Crystal  Space group  Case  Functional  Result  experimental value
InAlN2  R3m  -3% biaxial strain in the (0001) plane  DFT (PBEsol)  lattice constant a 3.202 Å; lattice constant c 16.66 Å; density 5.718 g/cm³; mean distance to the nearest neighbour 1.932 Å; shortest distance from N to its first shell of neighbours 1.854 Å; longest distance from N to its first shell of neighbours 2.162 Å  -
LuCuS2  P3m1  -  r2SCAN meta-GGA  volume 19.4 Å³/atom  LuCuS2 (Pnma): volume = 20.06 Å³/atom (diffraction)